[DFT (r2SCAN)] silver hafnium antimonide (AgHf2Sb3) [P-4m2], neutral Ag-on-Hf antisite (AgHf), 24 atoms/cell (remark: doubtful: the average over energy may be far from the value at the Fermi level itself, and can even change the other way): near-Fermi-level density of states (DOS, window half-width ≈ 0.4 eV) = 0.438 states/eV per atom
[r2SCAN+rVV10] intermetallic Ru2CoNi3Al6 (010) surface [Cmmm], d_slab = 6.2 Å: surface energy per unit area = 2.28 J/m2
[PET-OMAD-S (machine-learned potential)] InBi [P4/nmm], (001) surface, 9.8 Å film: surface energy per unit area = 0.23 J/m2
[DFT (PBEsol)] zinc blende GaN (110) surface [F-43m], d_slab = 4.8 Å: surface energy per unit area = 2.02 J/m2
[LDA+SOC] In2TeSe [P63mc], freestanding sheet, 2L: theoretical energy gap = 0.42 eV
[DFT (PBEsol)] tantalum arsenide (TaAs2) [C2/m], (100) face, d_slab = 8.1 Å: surface energy per unit area = 1.70 J/m2
[DFT (PBEsol)] MgCd2SeTe2 (010) surface [Cm], d_slab = 6.7 Å: VBM depth below vacuum = 5.56 eV
[DFT (r2SCAN)] In2Ga3P2Sb3 [Imm2]: energy of mixing ΔE_mix (reference states: In5P2Sb3 and Ga5P2Sb3, both in space group Imm2) = -5.625 meV/atom
[DFT (PBEsol)] Al4N3P [P3m1], neutral Li interstitial, 32-atom cell: max. displacement of host atoms = 0.328 Å
[DFT-LDA] barium strontium titanium telluride (BaSrTi2Te6) [P-6m2] (remark: doubtful: it includes the strain energy of another functional's geometry): heat of formation = -0.99 eV per atom
[rev-vdW-DF2] lithium scandium tantalum sulfide (LiScTaS4) [P2/m]: near-Fermi-level density of states (DOS, window half-width ≈ 0.4 eV) = 0.273 states/eV per atom
[PBE+D3(BJ)] TiPtSe3Te [Cm]: average spacing between neighboring layers = 5.967 Å
[rSCAN] Ti4PdPt3SnSi3 [R3m]: m_h* (harmonic average over directions) = 0.736 m_0, energy of mixing ΔE_mix (reference states: Ti4PdPt3Sn4 and Ti4PdPt3Si4, both in space group P-43m) = 22.27 meV/atom
[DFT (r2SCAN)] HgTe [F-43m]: atomic volume = 35.5 Å3/atom; vs measured: volume 33.85 Å³/atom (diffraction)
[DFT (r2SCAN)] AlPO4 [I-4], neutral Al-on-P antisite (AlP), biaxially strained by -1% in the (001) plane, supercell of 30 atoms, pure-element chemical potentials (remark: doubtful: it includes the strain energy of another functional's geometry): defect formation enthalpy ΔH_f = 4.64 eV
[GFN1-xTB (tight binding)] In3As2P [Cmc21]: bulk elastic modulus = 58 GPa